DFT results

Experimentally, AgTa2F12 (P-1) has a = 9.044, b = 5.596, c = 5.198 Å (diffraction, on the paper's own axes).
Q: What does r²SCAN+D3(BJ) give for triclinic AgTa$_{2}$F$_{12}$ [P-1]?
A: The unit cell dimension a is 5.044 Å, the unit-cell edge length b is 5.468 Å, the unit cell dimension c is 8.871 Å, the calculated density is 5.386 g/cm³ and the average nearest-neighbour interatomic distance is 1.919 Å.

Task: estimate the r²SCAN result for Mg2ScZrAu2Ag2 [P-4m2].
Answer: unit cell dimension a 4.754 Å, unit cell dimension c 6.608 Å, calculated density 8.834 g/cm³ and average nearest-neighbour interatomic distance 2.882 Å

Task: estimate the r²SCAN result for tetragonal Zn$_{2}$Ni$_{4}$La [I4/mmm].
Answer: unit cell dimension a 6.253 Å, unit cell dimension c 5.065 Å, calculated density 8.460 g/cm³ and average nearest-neighbour interatomic distance 2.485 Å

Task: estimate the r²SCAN result for AgAlSiSe4 [I-4] (-1% uniaxial strain along [001]).
Answer: unit cell dimension a 5.846 Å, unit cell dimension c 10.12 Å, calculated density 4.595 g/cm³, average nearest-neighbour interatomic distance 2.360 Å, minimum first-shell distance around Si 2.289 Å and maximum distance from Si to its first-shell neighbors 2.289 Å

Experimentally, Zn3V (Pm-3m) has a = 3.848 Å (diffraction).
Q: What does r²SCAN give for cubic Zn$_{3}$V [Pm-3m]?
A: The unit cell dimension a is 3.780 Å, the calculated density is 7.598 g/cm³, the average nearest-neighbour interatomic distance is 2.673 Å and the shortest Zn nearest-neighbor distance is 2.673 Å.

Experimentally, unstrained PbSe (Fm-3m) has a = 6.13 Å (powder X-ray diffraction). Experimentally, unstrained PbSe (rock salt, Fm-3m) has a density of 8.3 g/cm³ (300 K).
Task: estimate the HSE result for rock-salt PbSe [Fm-3m] (-2.4% [111] uniaxial strain).
Answer: unit cell dimension a 6.157 Å, calculated density 8.151 g/cm³, average nearest-neighbour interatomic distance 3.078 Å, minimum first-shell distance around Pb 3.078 Å, maximum distance from Pb to its first-shell neighbors 3.078 Å and strain averaged over the two transverse directions 0.822 %

Task: estimate the r²SCAN result for rhombohedral Ga$_{2}$InB$_{2}$Sb$_{5}$ [R3m].
Answer: unit cell dimension a 4.138 Å, unit cell dimension c 51.81 Å, calculated density 5.736 g/cm³ and average nearest-neighbour interatomic distance 2.456 Å

As measured, AuV3 (Pm-3n) has a = 4.88 Å (A15).
Q: What does r²SCAN give for A15 AuV$_{3}$?
A: The unit cell dimension a is 4.840 Å, the calculated density is 10.24 g/cm³, the average nearest-neighbour interatomic distance is 2.491 Å and the mean bond length at the V site for 14-fold coordination is 2.812 Å.